Calculated properties

| Crystal | Symmetry | System | Functional | Remark | Calculated band gap [eV] | experimental value |
|---|---|---|---|---|---|---|
| orthorhombic GeSi2O6 | C222, orthorhombic | under an applied pressure of 2 GPa | DFT (PBE) | - | 4.8 | - |
| trigonal Al2PSb | P3m1, trigonal | uniaxially strained by -2% along [11-20] | DFT (PBEsol) | doubtful: the gap is so narrow that the bands may be crossed or inverted | 0.1 | - |
| orthorhombic GaCuSeTe | I212121, orthorhombic | - | HSE06+D3(BJ)-ATM | - | 1.3 | GaCuSeTe (I-42d): band gap = 1.4 eV (film, optical transmittance and reflectance) |
| orthorhombic ReW2NbSe8 | Pmm2, orthorhombic | cell parameters taken from NbW2ReS8 | DFT (PBE) | - | 0.4 | - |
| trigonal Ti4SSe6Te | P3m1, trigonal | cell parameters taken from Hf4SSe6Te | PBE+D3(BJ) | - | 0.0 | - |
| trigonal Al5CuNiPt2 | P3m1, trigonal | under an applied pressure of 4.5 GPa | MS2 | - | 0.0 | - |
| Ge3Si3N8 | Cc | -1.5% biaxial strain in the (100) plane, other dimensions held | DFT (PBEsol) | - | 3.6 | - |
| monoclinic Sn3GeSi2N8 | Pm, monoclinic | - | HSE06@PBE | - | 2.3 | - |
| Sr3Hf2SnO9 | P4/mmm | at 2.5 GPa | DFT (PBE) | - | 2.9 | - |
| monoclinic Nb2Ta2Li3NaO12 | Cm, monoclinic | +3% (001) biaxial strain | PBE0@PBE | - | 6.3 | - |
| Ga2O3 | Pbcn | - | HSE06@PBE | - | 3.7 | Ga2O3 (C2/m): band gap = 4.7 eV (approximate value) |
| WP | P63/mmc | at 2.5 GPa, started as NiAs type | RPBE | - | 0.0 | WP (B31, Pnma) at ambient pressure: band gap = 0 eV (a metal, no gap) |
| rhombohedral BAlAsBi | R3m, rhombohedral | cell parameters taken from BAlAsSb | WC | - | 0.4 | - |
| Sn3Se5S | - | freestanding sheet, both in-plane lattice constants changed by +1% | LAK | - | 1.4 | - |
| r-BN | R3m | - | GW (G0W0@PBE) | - | 5.8 | optical gap = 5.95 eV (3-layer polytype, 8 K, micro-photoluminescence) |
| HfSe2 | - | freestanding sheet | DFT (PBE) | - | 0.6 | - |
| TaS2 | - | freestanding sheet, both in-plane lattice constants changed by -1.6% | PW91 | - | 0.0 | - |
| InGa2As3 | I-4m2 | -0.8% biaxial strain in the (001) plane | PBE+SOC | - | 0.0 | - |
| monoclinic MoWS3Se | Cm, monoclinic | under +6.75% shear between [001] and [010] | GW (G0W0@PBE) | - | 1.4 | - |
| Sb2S3 | - | freestanding sheet, +2% in-plane uniaxial strain perpendicular to the shortest lattice vector, other dimensions fixed | HSE06 hybrid DFT | - | 1.8 | - |
| NbScSe6 | - | freestanding sheet | r2SCAN meta-GGA | - | 0.0 | - |
| hexagonal Ni2OS | P-6m2, hexagonal | under an applied pressure of 10 GPa | r2SCAN meta-GGA | - | 0.0 | - |
| hexagonal PbInSi | P63/mmc, hexagonal | under an applied pressure of 0.5 GPa | SCAN | - | 0.0 | - |
| rhombohedral CdK4P2 | R-3m, rhombohedral | - | revPBE+D3(BJ) | - | 1.1 | - |
| cubic Ag | Im-3m, cubic | - | PBE+SOC | - | 0.0 | Ag (phase not stated): band gap = 0 eV (a metal, no gap) |
| monoclinic Mo6C5 | C2/m, monoclinic | uniaxially strained by +1% along [100] | vdW-DF-cx | - | 0.0 | - |
| monoclinic GeSiO4 | P21/c, monoclinic | uniaxially strained by -1% along [001] | HSE06@PBE | - | 4.6 | - |
| tetragonal GeSnO4 | P-4m2, tetragonal | - | GW (G0W0@PBE) | - | 1.6 | - |
| hexagonal Zr2SrBaTe6 | P-6m2, hexagonal | - | HSE06 hybrid DFT | - | 0.0 | - |
| 4H-ZnS | - | +2.4% (0001) biaxial strain | TPSS | - | 2.1 | unstrained ZnS (4H, P63mc): band gap = 3.85 eV |
| monoclinic Ti3ZrO8 | P2/m, monoclinic | -2% (010) biaxial strain | PBEsol+U | - | 2.4 | - |
| hexagonal Na2SeO | P-6m2, hexagonal | under an applied pressure of 10 GPa | HSE06@PBE | - | 1.2 | - |